Simulation summary

CuAu-ordered InGaP2, +1.5% biaxial strain in the (001) plane; PBEsol; arithmetic mean of the Voigt and Reuss shear moduli: 39.82 GPa; Hill-averaged Young's modulus: 100.4 GPa; C11: 128.3 GPa; C12: 28.11 GPa; C13: 53.85 GPa
Ga4SbN3 (P-43m); PET-OMAD-S (machine-learned potential); arithmetic mean of the Voigt and Reuss shear moduli: 57.81 GPa; Hill-averaged Young's modulus: 148.9 GPa; frequency of the highest optical mode at Γ in the computed cell: 473.2 cm⁻¹; alloy formation enthalpy from the F-43m parent compounds GaSb and GaN: 473.2 meV/atom; Poisson's ratio from the Hill-averaged bulk and shear moduli: 0.288; theoretical Vickers hardness (Hv, empirical model): 8.730 GPa
2H graphite (C), at 8 GPa; rev-vdW-DF2; arithmetic mean of the Voigt and Reuss shear moduli: 147.6 GPa; Hill-averaged Young's modulus: 362.2 GPa; C11: 1231 GPa; C12: 230.8 GPa; C13: -0.43 GPa; C33: 121.7 GPa; vs expt.: C (graphite (hexagonal), P63/mmc) at ambient pressure: C12 180 GPa (single crystal); C (graphite, P63/mmc) at ambient pressure: shear modulus 9.7 GPa (polycrystal, 298 K, isotropic graphite, extrapolated to zero porosity), Young's modulus 1000 GPa (single crystal, whisker, tensile modulus along whisker axis), C11 1060 GPa (single crystal, 293 K), C13 15 GPa (velocity of sound), C33 37.1 GPa (neutron)
TaNbP2 (Pc); PET-OMAD-S (machine-learned potential); arithmetic mean of the Voigt and Reuss shear moduli: 101.2 GPa; Hill-averaged Young's modulus: 257.6 GPa; frequency of the highest optical mode at Γ in the computed cell: 396.8 cm⁻¹; alloy formation enthalpy from the I41md parent compounds NbP and TaP: -2.270 meV/atom; Poisson's ratio from the Hill-averaged bulk and shear moduli: 0.273; longitudinal sound velocity vl (polycrystalline): 6.005 km s⁻¹
rhombohedral Al4C3, +0.8% uniaxial strain along [0001]; PBEsol; arithmetic mean of the Voigt and Reuss shear moduli: 113.0 GPa; Hill-averaged Young's modulus: 275.0 GPa; C11: 329.6 GPa; C12: 119.2 GPa; C13: 51.18 GPa
wurtzite CdSe (P6_3mc); PET-OMAD-S (machine-learned potential); arithmetic mean of the Voigt and Reuss shear moduli: 14.21 GPa; Hill-averaged Young's modulus: 39.03 GPa; C11: 70.72 GPa; C12: 44.69 GPa; C13: 37.22 GPa; C33: 82.00 GPa; vs expt.: shear modulus 15.29 GPa (polycrystal, 295 K, from pulse-echo speeds of sound), Young's modulus 50 GPa, C11 74.1 GPa (hexagonal, single crystal, 298 K), C12 45.16 GPa (hexagonal, single crystal, 298 K), C13 39.3 GPa (hexagonal, single crystal, constant electric field), C33 83.6 GPa (single crystal, 298 K)
rock-salt SrTe; PBEsol; arithmetic mean of the Voigt and Reuss shear moduli: 21.92 GPa; Hill-averaged Young's modulus: 54.61 GPa; C11: 86.59 GPa; C12: 10.35 GPa; C44: 14.87 GPa
CaCuSe2 (P4/mmm); SevenNet-l3i5 (machine-learned potential); arithmetic mean of the Voigt and Reuss shear moduli: 13.54 GPa; Hill-averaged Young's modulus: 37.16 GPa; C11: 113.7 GPa; C12: 65.15 GPa; C13: 15.46 GPa; C33: 60.45 GPa
ScCdGe (P6_3mc); SevenNet-l3i5 (machine-learned potential); arithmetic mean of the Voigt and Reuss shear moduli: 19.03 GPa; Hill-averaged Young's modulus: 52.34 GPa; C11: 102.9 GPa; C12: 81.29 GPa; C13: 48.32 GPa; C33: 84.81 GPa
ZrNbC (R3m); SevenNet-l3i5 (machine-learned potential); arithmetic mean of the Voigt and Reuss shear moduli: 52.15 GPa; Hill-averaged Young's modulus: 140.2 GPa; C11: 267.4 GPa; C12: 114.8 GPa; C13: 94.27 GPa; C33: 218.8 GPa
Li3Sb (Fm-3m), -0.75% uniaxial strain along [111]; PBEsol; arithmetic mean of the Voigt and Reuss shear moduli: 28.26 GPa; Hill-averaged Young's modulus: 66.67 GPa; strain energy Es: 0.275 meV/atom; uniaxial stress (tension positive): -0.768 GPa; Poisson's ratio from the Hill-averaged bulk and shear moduli: 0.180
BeTe (F-43m), at 2 GPa; PBEsol; arithmetic mean of the Voigt and Reuss shear moduli: 42.24 GPa; Hill-averaged Young's modulus: 105.0 GPa; C11: 108.5 GPa; C12: 47.89 GPa; C44: 52.75 GPa; vs expt.: BeTe (F-43m): C11 89 GPa (film, Raman frequencies of folded acoustic phonons)
B2AlP2Sb (I-4m2); PET-OMAD-S (machine-learned potential); arithmetic mean of the Voigt and Reuss shear moduli: 65.63 GPa; Hill-averaged Young's modulus: 163.5 GPa; C11: 197.5 GPa; C12: 36.98 GPa; C13: 74.83 GPa; C33: 200.4 GPa
ZnSe; PBEsol; arithmetic mean of the Voigt and Reuss shear moduli: 28.72 GPa; Hill-averaged Young's modulus: 75.24 GPa; C11: 89.63 GPa; C12: 54.07 GPa; C44: 39.62 GPa; vs expt.: shear modulus 28.9 GPa (polycrystal, ultrasonic pulse-echo overlap), Young's modulus 71 GPa (Kodak Irtran 4), C11 82.6 GPa (298 K), C12 50.2 GPa (cubic, single crystal, 298 K), C44 40.5 GPa (cubic)
In2AlP2Sb (P3m1); PET-OMAD-S (machine-learned potential); arithmetic mean of the Voigt and Reuss shear moduli: 24.22 GPa; Hill-averaged Young's modulus: 63.90 GPa; C11: 91.36 GPa; C12: 44.72 GPa; C13: 35.53 GPa; C33: 117.7 GPa
Ti3Al (P63/mmc), at 3 GPa; PET-OMAD-S (machine-learned potential); arithmetic mean of the Voigt and Reuss shear moduli: 44.29 GPa; Hill-averaged Young's modulus: 118.0 GPa; C11: 168.6 GPa; C12: 110.6 GPa; C13: 74.21 GPa; C33: 203.0 GPa; vs expt.: Ti3Al (P63/mmc) at ambient pressure: shear modulus 59 GPa, C11 183.2 GPa (single crystal, rectangular parallelepiped resonance), C12 87.8 GPa, C13 61.2 GPa, C33 218.7 GPa; Ti3Al (α2, P63/mmc) at ambient pressure: Young's modulus 145 GPa
Zn2STe (P3m1); PBEsol; arithmetic mean of the Voigt and Reuss shear moduli: 26.91 GPa; Hill-averaged Young's modulus: 70.22 GPa; C11: 97.09 GPa; C12: 42.92 GPa; C13: 34.83 GPa
Nb2MoCN2 (P3m1); PET-MAD-S 1.6 (machine-learned potential); arithmetic mean of the Voigt and Reuss shear moduli: 190.8 GPa; Hill-averaged Young's modulus: 463.6 GPa; C11: 503.4 GPa; C12: 162.7 GPa; C13: 112.0 GPa; C33: 668.4 GPa
Nb2VB6 (R-3m); PET-OMAD-S (machine-learned potential); arithmetic mean of the Voigt and Reuss shear moduli: 197.3 GPa; Hill-averaged Young's modulus: 466.8 GPa; frequency of the highest optical mode at Γ in the computed cell: 858.8 cm⁻¹; alloy formation enthalpy from the P6/mmm parent compounds NbB2 and VB2: 29.66 meV/atom; Poisson's ratio from the Hill-averaged bulk and shear moduli: 0.183; longitudinal sound velocity vl (polycrystalline): 8.912 km s⁻¹
double perovskite Cs2AgInBr6 (Fm-3m); r2SCAN; arithmetic mean of the Voigt and Reuss shear moduli: 11.16 GPa; Hill-averaged Young's modulus: 29.39 GPa; C11: 42.72 GPa; C12: 18.63 GPa; C44: 10.61 GPa
PbS (Fm-3m), on the lattice of PbSe; PET-OMAD-S (machine-learned potential); arithmetic mean of the Voigt and Reuss shear moduli: 21.62 GPa; Hill-averaged Young's modulus: 54.35 GPa; C11: 87.28 GPa; C12: 12.19 GPa; C44: 14.69 GPa; Poisson's ratio from the Hill-averaged bulk and shear moduli: 0.257; vs expt.: unstrained PbS (cubic, Fm-3m): C12 29.8 GPa, C44 24.8 GPa; unstrained PbS (galena, Fm-3m): shear modulus 31.9 GPa (298 K, isotropic average), Young's modulus 83.3 GPa (isotropic mean value for mineral), C11 127 GPa (single crystal, 298 K), Poisson's ratio 0.28 (isotropic mean value for mineral)
Ca3Tl2Cd (P-3m1); PET-OMAD-S (machine-learned potential); arithmetic mean of the Voigt and Reuss shear moduli: 21.39 GPa; Hill-averaged Young's modulus: 53.40 GPa; frequency of the highest optical mode at Γ in the computed cell: 165.6 cm⁻¹; alloy formation enthalpy from the Pm-3m parent compounds CaTl and CaCd: -4.727 meV/atom; Poisson's ratio from the Hill-averaged bulk and shear moduli: 0.248; longitudinal sound velocity vl (polycrystalline): 3.141 km s⁻¹
rock-salt NaF; PBE; arithmetic mean of the Voigt and Reuss shear moduli: 29.34 GPa; Hill-averaged Young's modulus: 72.25 GPa; C11: 90.75 GPa; C12: 21.84 GPa; C44: 26.35 GPa; vs expt.: shear modulus 31 GPa (rocksalt), Young's modulus 76 GPa, C11 97 GPa (295 K), C12 24.3 GPa (300 K), C44 28.22 GPa
Sc4SeN3 (Pm-3m); PET-OMAD-S (machine-learned potential); arithmetic mean of the Voigt and Reuss shear moduli: 117.8 GPa; Hill-averaged Young's modulus: 285.5 GPa; frequency of the highest optical mode at Γ in the computed cell: 520.6 cm⁻¹; Poisson's ratio from the Hill-averaged bulk and shear moduli: 0.212; longitudinal sound velocity vl (polycrystalline): 8.305 km s⁻¹; transverse sound velocity vt of the polycrystalline aggregate: 5.021 km s⁻¹